Computed values

MACE-MPA-0 (machine-learned potential) gives ordered Hf0.25Zr0.75O2 in R-3m a volume of 11 Å³/atom.

PET-MAD-S 1.6+D3(BJ) (machine-learned potential) predicts that GaAuS2 in I-42d (remark: without LO-TO splitting) has a highest zone-center phonon frequency of 363 cm-1.

mTASK predicts that NiRb2Cl5 in I4mm has a largest spin moment on one atom of 0.926 μB.

PET-OMat-S (machine-learned potential) predicts that Ni8Pt2Co in C2/m (+1% biaxial strain in the (010) plane, other dimensions held) has an energy relative to the unstrained cell of 3.171 meV/atom and a mean in-plane stress, positive in tension of 4.208 GPa.

r²SCAN gives tin selenide in I4/m (-1.6% biaxial strain in the (001) plane) a volume of 33 Å³/atom. When unstrained SnSe (Fm-3m) is measured, the volume is 27.27 Å³/atom (diffraction).

LDA gives a 2D form of ReSeTe a density of states within about 0.2 eV of the Fermi level of 0.647 states/eV per atom.

LDA predicts that Ge2ZnO3 in P2_1/m has a volume of 13 Å³/atom.

PBEsol predicts that scheelite-type lanthanum arsenate (on the lattice of LaSbO4) has a mean electron effective mass of 0.55 m_e.